Computed values

compound & space group & measured & theory & remark & result \\
\hline
CsLi4Cl5 & P-4m2 & - & r2SCAN+rVV10 & - & density 2.46 g/cc; energy above the convex hull of competing phases 30 meV/atom; cohesive energy per atom 3.52 eV per atom \\
LiGaP2S6 & P-31c, No. 163 & - & r2SCAN+rVV10 & - & magnetization M 0.00 μB/atom \\
TmAgTe2 & I4_1/amd, No. 141 & - & r2SCAN+rVV10 & - & formation energy -0.97 eV per atom \\
Mn5CoGa2 & Pmn2_1, No. 31 & - & r2SCAN & - & maximum on-site magnetic moment 3.63 Bohr magnetons; μ_0M_s 0.00 T; absolute spin polarisation at the Fermi level 0.0 %; energy of the lowest non-ferromagnetic order relative to the ferromagnetic state -118 meV per magnetic atom \\
CdAl2Se4 & Fd-3m, No. 227 & CdAl2Se4 (I-4): volume = 25.20 Å³/atom (diffraction) & r2SCAN+rVV10 & - & average volume per atom 22.7 Å^3/atom \\
KNaBiAs & P2_1/c, No. 14 & - & r2SCAN+rVV10 & - & density 4.57 g/cc; cohesive energy per atom 2.36 eV per atom \\
Sc2NiPd & Fm-3m, No. 225 & - & PBE & - & density 6.18 g/cc; energy above the convex hull of competing phases 17 meV/atom; cohesive energy per atom 4.86 eV per atom; electronic density of states at the Fermi level N(EF) 0.68 per eV per atom \\
Sn2P2Se6 & P21/c & density = 5.056 g/cm³ (single crystal, calculated from X-ray cell) & r2SCAN+rVV10 & - & density 4.97 g/cc; energy above the convex hull of competing phases 12 meV/atom; cohesive energy per atom 3.32 eV per atom \\
Gd2CuP2 & P6_3/mmc, No. 194 & - & r2SCAN & - & magnetization M 0.00 μB/atom \\
antifluorite Ag2Te & - & - & HSE06 & - & calculated direct band gap 0.06 eV \\
LiMnGa2O5 & C2/m, No. 12 & - & r2SCAN+U & - & average volume per atom 10.2 Å^3/atom \\
SmTl9 & C2/m, No. 12 & - & r2SCAN & 4f moments left out & magnetization M 0.00 μB/atom \\